Simulation summary

r²SCAN predicts that DyMoC2 (space group Pnma) has an E_f of -0.39 eV per atom.
r2SCAN+rVV10 gives Ca₃BiN (space group P6₃/mmc) an E_f of -1.24 eV per atom.
r2SCAN+rVV10 predicts that CaBi₄S₇ (space group C2/m) has an E_f of -0.78 eV per atom.
r2SCAN+D4 gives ScAsS3 (space group P21/m) an E_f of -1.15 eV per atom.
optB86b-vdW gives Ac₂C₂I (space group C2/c) an E_f of -0.67 eV per atom.
r2SCAN+U gives 8H hexagonal perovskite Ba₂CrTaO₆ an E_f of -3.18 eV per atom.
r²SCAN gives BaCa5O6 (space group C2/m) an E_f of -3.07 eV per atom.
r2SCAN+rVV10 gives N₂O (space group Pnma) an E_f of 0.05 eV per atom.
r2SCAN+rVV10 predicts that Tl₂Hg₃Te₄ (space group C2/c) has an E_f of -0.24 eV per atom.
r²SCAN predicts that Lu₂Co₃Al (space group R3̄m) (NM calculation) has an E_f of -0.22 eV per atom.
r²SCAN gives spinel ZnCo₂S₄ an E_f of -0.65 eV per atom.
HSE06 gives CaO (space group F-43m) an E_f of -2.79 eV per atom. When CaO (Fm-3m) is measured, the formation enthalpy is -3.29 eV/atom (298 K, Kubaschewski thermochemical tables).
r²SCAN gives Ca₄GaSn₃ (space group Pmm2) an E_f of -0.72 eV per atom.
r²SCAN gives BaGe₂O₅ (space group Cmce) an E_f of -2.24 eV per atom.
r²SCAN gives Fe₂CoGa (space group F4̄3m) an E_f of -0.12 eV per atom.
r2SCAN+rVV10 predicts that Na2BaO2 (space group P-3m1) has an E_f of -1.96 eV per atom.
r2SCAN+rVV10 gives Au₂GeTe₂Se (space group Imm2) an E_f of 0.01 eV per atom.
r²SCAN predicts that δ-AuSn (space group P63/mmc) has an E_f of -0.13 eV per atom. In experiments on it, the formation enthalpy is -30.5 kJ/mol (at 273 K, by metal solution calorimetry).
r²SCAN predicts that Mg6Se5S (space group C2/m) has an E_f of -1.49 eV per atom.
r2SCAN+rVV10 gives ordered Mg₀.₈Hg₀.₂S (space group R3m) an E_f of -1.35 eV per atom.
HSE06 gives NaLa5Te8 (space group I-4) an E_f of -1.80 eV per atom.
r²SCAN predicts that YAlSe3 (space group Pnma) has an E_f of -1.49 eV per atom.
r²SCAN gives Nd₃As₂Se (space group Immm) an E_f of -1.96 eV per atom.
r²SCAN gives Sr2Al2Si3 (space group C2/m) an E_f of -0.37 eV per atom.
r²SCAN gives Ag2GeTe3 (space group Cc) an E_f of -0.09 eV per atom.
r2SCAN+U predicts that Ni₃WO₆ (space group R3̄) has an E_f of -1.53 eV per atom.
r²SCAN gives Nb5Te4 (space group I4/m) an E_f of -0.44 eV per atom.
r2SCAN+U gives Li₂CoO₂ (space group P3̄m1) an E_f of -1.72 eV per atom.
r2SCAN+rVV10 gives Li₅YS₄ (space group Immm) an E_f of -1.71 eV per atom.
r²SCAN predicts that ZrNiIn (space group P6̄2m) has an E_f of -0.48 eV per atom.
r2SCAN+rVV10 predicts that Tb₇Cu₃Te₁₂ (space group P1) has an E_f of -1.34 eV per atom.
r²SCAN gives chalcopyrite GaAs₀.₅P₀.₅ (space group I4̄2d) an E_f of -0.49 eV per atom.